Hf4CO3 [Pm-3m]; r2SCAN meta-GGA; enthalpy of formation -2.0 eV atom⁻¹
SrAl2O4 [Fd-3m]; r2SCAN meta-GGA; mean atomic volume 12 Å^3/atom; vs measured: SrAl2O4 (P21): volume 13.71 Å³/atom (diffraction)